[r²SCAN] Ba6Sn2N (P21/c): number of electrons in occupied 5p states per Ba atom = 6.0, barycentre of the filled part of the Ba 5p band referenced to the valence band edge Ev = -14.12 eV, number of electrons in occupied 5s states per Sn atom = 1.7, barycentre of the filled part of the Sn 5s band referenced to the valence band edge Ev = -6.27 eV, number of electrons in occupied 5p states per Sn atom = 4.3, barycentre of the filled part of the Sn 5p band referenced to the valence band edge Ev = -0.90 eV
[r²SCAN] tetragonal GdFe2B2 (No. 139) (remark: One compound that might be among its lowest competing phases, Gd2Fe7B7 (from the Materials Project, space group Pccn, with 128 atoms in its primitive cell), went uncalculated, so the energy above the hull may be too low): ΔE_hull = 48 meV/atom